Calculations on tetragonal IrV (-0.75% isotropic strain within the (001) plane) with PBEsol (remark: without LO-TO splitting) yield a highest Γ-point phonon frequency of 256 cm^-1. Calculations on Co2GeSi (P4/mmm) (on the lattice of Ru2GeSi) with PET-OMat-S (machine-learned potential) (remark: without LO-TO splitting) yield a highest Γ-point phonon frequency of 265 cm^-1. Calculations on rutile titanium dioxide (shear strain of +4.5% between the [001] and [100] directions) with PBEsol (remark: without LO-TO splitting) yield a highest Γ-point phonon frequency of 794 cm^-1. In the lab, unstrained TiO2 (rutile, P42/mnm) shows a highest zone-centre phonon of 24.78 THz (B2g mode, Raman scattering). Calculations on YSeH (P-6m2) (-2.4% uniaxial strain along [11-20]) with LDA (remark: without LO-TO splitting) yield a highest Γ-point phonon frequency of 1212 cm^-1. Calculations on B2 cobalt monosilicide (+3.6% isotropic strain within the (111) plane) with r2SCAN (remark: without LO-TO splitting) yield a highest Γ-point phonon frequency of 356 cm^-1. Experiment gives unstrained CoSi (P213) a highest zone-centre phonon of 420 cm⁻¹ (single crystal, infrared reflectivity). With GFN1-xTB (tight binding), we obtain for monoclinic Ag4I5Na (C2/m, no. 12) (remark: without LO-TO splitting) a highest Γ-point phonon frequency of 169 cm^-1. With PET-OMAD-S (machine-learned potential), we obtain for cubic K3Sb (Fm-3m) (at 1 GPa) (remark: without LO-TO splitting) a highest Γ-point phonon frequency of 124 cm^-1. Calculations on MgO (Fm-3m) (-1.5% biaxial strain in the (111) plane) with r2SCAN (remark: without LO-TO splitting) yield a highest Γ-point phonon frequency of 424 cm^-1. Experiment gives unstrained MgO (rocksalt, Fm-3m) a highest zone-centre phonon of 396.5 cm⁻¹ (single crystal, 295 K, infrared reflectance). With PET-OMat-S (machine-learned potential), we obtain for rhombohedral ordered Sn0.3Si0.7 (R3m, no. 160) (-1.6% isotropic strain within the (0001) plane) (remark: without LO-TO splitting) a highest Γ-point phonon frequency of 468 cm^-1. Calculations on cubic Mg4O8SiSn (F-43m, no. 216) with rigid-ion Morse (force field) (remark: without LO-TO splitting) yield a highest Γ-point phonon frequency of 894 cm^-1. Calculations on SrHg (Pm-3m) with SevenNet-l3i5 (machine-learned potential) (remark: without LO-TO splitting) yield a highest Γ-point phonon frequency of 68 cm^-1. Calculations on fluorite-type cobalt disilicide (Fm-3m, no. 225) with PBE (remark: without LO-TO splitting) yield a highest Γ-point phonon frequency of 330 cm^-1. Calculations on In2AsSb (P-4m2) (on the lattice of In2PSb) with PET-OMAD-S (machine-learned potential) (remark: without LO-TO splitting) yield a highest Γ-point phonon frequency of 217 cm^-1. Calculations on Ga3AlAs4 (P3m1) (+3.6% uniaxial strain along [0001], other dimensions held) with r2SCAN (remark: without LO-TO splitting) yield a highest Γ-point phonon frequency of 348 cm^-1. With PET-OMAD-S+D3(BJ) (machine-learned potential), we obtain for tetragonal AlN7Sc4Y2 (I4mm, no. 107) (remark: without LO-TO splitting) a highest Γ-point phonon frequency of 790 cm^-1. Calculations on orthorhombic BaO6SrZr2 (Pmm2, no. 25) with MACE-MPA-0 (machine-learned potential) (remark: without LO-TO splitting) yield a highest Γ-point phonon frequency of 746 cm^-1. With PBE+D3(BJ), we obtain for 1T-hafnium disulfide (under uniaxial strain of -1% in the [1-100] direction) (remark: without LO-TO splitting) a highest Γ-point phonon frequency of 333 cm^-1. Experimentally, unstrained HfS2 (1T, P-3m1) has a highest zone-centre phonon of 340.2 cm⁻¹ (300 K, Raman scattering). Calculations on tetragonal AsSiW (P4/nmm, no. 129) with BLYP (remark: without LO-TO splitting) yield a highest Γ-point phonon frequency of 392 cm^-1. Calculations on CdCu3O4 (Pm) with MACE-MPA-0 (machine-learned potential) (remark: without LO-TO splitting) yield a highest Γ-point phonon frequency of 441 cm^-1. Calculations on cubic tungsten trisulfide (Pm-3m, no. 221) (+1.2% isotropic strain within the (111) plane) with optB88-vdW (remark: without LO-TO splitting) yield a highest Γ-point phonon frequency of 350 cm^-1. Calculations on an ultrathin sheet of GeHgI4 with PET-OMat-S (machine-learned potential) (remark: without LO-TO splitting) yield a highest Γ-point phonon frequency of 155 cm^-1. With GFN1-xTB (tight binding), we obtain for hexagonal diamond Sn (P63/mmc) (-2% biaxial strain in the (11-20) plane) (remark: without LO-TO splitting) a highest Γ-point phonon frequency of 228 cm^-1. Measurements on unstrained Sn (β-Sn, I41/amd) find a highest zone-centre phonon of 132.5 cm⁻¹ (Γ5 mode, neutron scattering). Calculations on cubic ruthenium aluminide (P213, no. 198) with LDA (remark: without LO-TO splitting) yield a highest Γ-point phonon frequency of 413 cm^-1. Calculations on a sheet of ZnCl2 (-1% biaxial strain in its plane) with PET-MAD-S 1.6 (machine-learned potential) (remark: without LO-TO splitting) yield a highest Γ-point phonon frequency of 273 cm^-1. With r2SCAN, we obtain for trigonal AlAs3In2 (P3m1, no. 156) (remark: without LO-TO splitting) a highest Γ-point phonon frequency of 367 cm^-1. Calculations on hexagonal MoS2Te2W (P-6m2, no. 187) (shear strain of +1.5% between the [11-20] and [0001] directions) with r2SCAN+rVV10 (remark: without LO-TO splitting) yield a highest Γ-point phonon frequency of 413 cm^-1. Calculations on tetragonal cobalt(II) fluoride (P42/mnm, no. 136) with PBEsol (remark: doubtful; without LO-TO splitting) yield a highest Γ-point phonon frequency of 489 cm^-1. Calculations on rhombohedral lithium bismuthate (R-3c, no. 167) with PBE (remark: without LO-TO splitting) yield a highest Γ-point phonon frequency of 585 cm^-1. With PBEsol, we obtain for L21 CuRh2Sn (remark: without LO-TO splitting) a highest Γ-point phonon frequency of 212 cm^-1. Calculations on orthorhombic ordered Sn0.5Si0.5O2 (Cmmm, no. 65) (+3% isotropic strain within the (001) plane) with PBE+D3 (remark: without LO-TO splitting) yield a highest Γ-point phonon frequency of 746 cm^-1. With PET-OMat-S (machine-learned potential), we obtain for orthorhombic ordered Hf0.75Zr0.25 (Pmm2, no. 25) (remark: without LO-TO splitting) a highest Γ-point phonon frequency of 142 cm^-1. Calculations on rock-salt TaC (Fm-3m) (at 7.5 GPa) with PET-OMAD-S (machine-learned potential) (remark: without LO-TO splitting) yield a highest Γ-point phonon frequency of 588 cm^-1.